DFT results

[PBEsol] OsSb2 (space group Pnnm), +2% uniaxial strain along [100]: volume = 21 Å^3/atom [lab value: unstrained OsSb2 (Pnnm): volume 20.95 Å³/atom (diffraction)]
[PBE0] sulvanite-type copper tantalum selenide: calculated direct band gap = 3.773 eV
[LDA] AsSbSeTe2 (space group R3m): ΔE_f = -0.1 eV atom⁻¹
[HSE06] NaLiCl2 (space group P4/mmm, tetragonal): calculated direct band gap = 7.022 eV
[PBE] Ti4CrN5 (space group R-3m, rhombohedral): net spin moment = 0.2 Bohr magnetons per atom
[rev-vdW-DF2] aluminum phosphide (space group P63/mmc, hexagonal), at 2 GPa, started as P63/mmc: calculated band gap = 0.0 eV [lab value: AlP (F-43m) at ambient pressure: band gap 2.4 eV (300 K)]
[LDA] GaAlB2N4 (space group Pmm2, orthorhombic): volume = 10 Å^3/atom
[PBEsol] InGaNAs (space group P3m1), +1.2% uniaxial strain along [0001]: a = 3.741 Å, unit cell dimension c = 6.262 Å, crystal density = 5.984 g/cm^3, average distance from each atom to its closest neighbor = 2.135 Å, shortest center-to-vertex distance in the N coordination polyhedron = 1.951 Å, maximum distance from N to its first-shell neighbors = 1.951 Å
[PET-OMAD-S (machine-learned potential)] CoCuSi2 (space group Pmc21, orthorhombic), +2.25% biaxial strain in the (001) plane: energy difference ΔE with respect to the unstrained lattice = 7.578 meV atom⁻¹, half-trace of the in-plane stress tensor (compression negative) = 4.290 GPa
[PBE] cesium strontium bromide (space group P1, triclinic), at 4 GPa: electron effective mass m* = 0.35 m_0
[LDA] vacancy-ordered double perovskite rubidium hexachlorotellurate, -3.6% biaxial strain in the (001) plane, other dimensions held: harmonic mean of the directional hole effective masses = 1.055 m_0, energy difference ΔE with respect to the unstrained lattice = 17.14 meV atom⁻¹, half-trace of the in-plane stress tensor (compression negative) = -2.554 GPa
[PBEsol] SiGe (space group P3m1, trigonal), +3% biaxial strain in the (11-20) plane: volume = 22 Å^3/atom
[PBEsol] GeSi2O6 (space group C222, orthorhombic), +1% biaxial strain in the (100) plane: calculated direct band gap = 4.352 eV
[r2SCAN] CsCl-type LuCd (remark: without LO-TO splitting): ω_max(Γ) = 112 1/cm
[revPBE] TaSn (space group P-3m1, trigonal) (remark: doubtful): average DOS within approximately ±0.2 eV of the Fermi level = 0.625 states/eV per atom
[PBE] NaAuTe (space group P63/mmc), -0.5% uniaxial strain along [0001]: a = 4.702 Å, unit cell dimension c = 8.643 Å, crystal density = 6.974 g/cm^3, average distance from each atom to its closest neighbor = 2.967 Å, shortest center-to-vertex distance in the Au coordination polyhedron = 2.715 Å, maximum distance from Au to its first-shell neighbors = 2.715 Å [lab value: unstrained NaAuTe (P63/mmc): a = 4.567, c = 8.483 Å (diffraction)]